Calculated properties

Q: What does HSE06 give for EuO₄Y₂ (Fd3̄m)?
A: The calculated Eg is 2.15 eV.

Task: estimate the r2SCAN result for BCl₂KO₃Zn₂ (R32).
Answer: calculated Eg 4.35 eV
Measurements on it find an optical gap of 6.42 eV (UV absorption edge).